DFT results

With DFT (r2SCAN), we obtain for Ba4Hf3Se10 (space group I4/mmm) an atomic volume of 29.5 Å^3/atom.
With PET-OMat-S (machine-learned potential), we obtain for MoAl2SbO8 (space group Cmmm) (remark: not the ground state) an atomic volume of 10.4 Å^3/atom.
Calculations on Ba1 Cu1 O2 (space group Cmmm, orthorhombic) (uniaxial strain ε = +1.6% along [010]) with WC yield an atomic volume of 15.1 Å^3/atom.
With rev-vdW-DF2, we obtain for HfZrTaSe6 (space group P3m1) an atomic volume of 23.8 Å^3/atom.
Calculations on Ag2HgGeSeTe3 (space group Ama2) with DFT (PBEsol) yield an atomic volume of 29.9 Å^3/atom.
With r2SCAN+rVV10, we obtain for Pt3 Se10 Sn1 Ti1 (space group P3m1, trigonal) an atomic volume of 22.4 Å^3/atom.
Calculations on C1 Nb1 Zr1 (space group P$\bar{3}$m1, trigonal) (pressurized to 5 GPa) with r2SCAN-L yield an atomic volume of 15.2 Å^3/atom.
With PET-OMat-S (machine-learned potential), we obtain for Ag5 Cl1 Se2 (space group C2/m, monoclinic) ((001) plane strained biaxially by +0.8%) an atomic volume of 22.2 Å^3/atom.
With PET-OMat-S (machine-learned potential), we obtain for Sc1 Ta1 Zr6 (space group P$\bar{6}$m2, hexagonal) an atomic volume of 22.6 Å^3/atom.
With MACE-MPA-0 (machine-learned potential), we obtain for Au1 Cu1 Sb2 Sr4 (space group P4/mmm, tetragonal) an atomic volume of 30.9 Å^3/atom.
Calculations on HfSn2O6 (space group P-31m) with DFT (r2SCAN) yield an atomic volume of 12.1 Å^3/atom.
With PET-OMat-S (machine-learned potential), we obtain for Ti2TaSn (space group P42/mmc) an atomic volume of 18.3 Å^3/atom.
Calculations on Mn2 P2 Ta1 (space group I4/mmm, tetragonal) with optPBE-vdW yield an atomic volume of 12.8 Å^3/atom.
When SrRuO3 (Pnma) is measured, the volume is 12.08 Å³/atom (diffraction). Calculations on cubic SrRuO$_3$ (space group Pm$\bar{3}$m, cubic) with DFT (r2SCAN) yield an atomic volume of 12.3 Å^3/atom.
Calculations on O6 Sb1 Sr1 Ta1 (space group P312, trigonal) with hybrid DFT (HSE06) yield an atomic volume of 14.6 Å^3/atom.
With OFR2, we obtain for B1 N3 Zn3 (space group P4/mmm, tetragonal) an atomic volume of 10.4 Å^3/atom.
Calculations on CsKPb2As2 (space group P3m1) with DFT (r2SCAN) yield an atomic volume of 35.8 Å^3/atom.
Calculations on As1 Mg2 O6 Y1 (space group R3, rhombohedral) (ordered, space group R3, 23% unlike pairs) with mBEEF yield an atomic volume of 10.7 Å^3/atom.
With optPBE-vdW, we obtain for Na2ScBiSe2S2 (space group P2/m) an atomic volume of 24.0 Å^3/atom.
With SevenNet-l3i5 (machine-learned potential), we obtain for Ba2 O6 Sn1 Ti1 (space group Fm$\bar{3}$m, cubic) an atomic volume of 13.9 Å^3/atom.
Calculations on MgCd5ZnTe7 (space group R3m) (+1% uniaxial strain along [11-20]) with DFT (PBEsol) yield an atomic volume of 33.3 Å^3/atom.
Calculations on ordered Ge$_{1.5}$Si$_{1.5}$N$_4$ (space group R3, rhombohedral) (uniaxial strain ε = -3% along [0001]) with PET-MAD-S 1.6 (machine-learned potential) yield an atomic volume of 10.2 Å^3/atom.
Calculations on Al1 Ga2 Te4 (space group Aem2, orthorhombic) with PET-OMat-S (machine-learned potential) yield an atomic volume of 33.7 Å^3/atom.
With DFT (PBEsol), we obtain for As2 K1 Mg4 P1 (space group P4/mmm, tetragonal) (pressurized to 4 GPa) an atomic volume of 21.7 Å^3/atom.
With DFT (r2SCAN), we obtain for Ni3 Ti2 (space group Cmcm, orthorhombic) an atomic volume of 12.6 Å^3/atom.
With MEAM (force field), we obtain for Co1 Fe3 Mn2 (space group C2/m, monoclinic) ((001) plane strained biaxially by +1.6%) an atomic volume of 11.9 Å^3/atom.
With MACE-MPA-0 (machine-learned potential), we obtain for Ni2AuSn (space group F-43m) an atomic volume of 15.3 Å^3/atom.
With DFT (r2SCAN), we obtain for Ta3PtS4Te4 (space group R3m) an atomic volume of 24.1 Å^3/atom.
With DFT (r2SCAN), we obtain for Mg4 Pd2 Sr1 Y1 (space group Amm2, orthorhombic) an atomic volume of 23.4 Å^3/atom.
Calculations on Ir1 Mo1 O6 Ru1 (space group P3m1, trigonal) ((0001) plane strained biaxially by -3.6%) with DFT (PBEsol) yield an atomic volume of 9.7 Å^3/atom.
Calculations on Mo4AgGeC2 (space group P-6m2) with r2SCAN+SOC yield an atomic volume of 13.7 Å^3/atom.
With DFT-LDA, we obtain for Mo2 V1 (space group I4/mmm, tetragonal) an atomic volume of 14.2 Å^3/atom.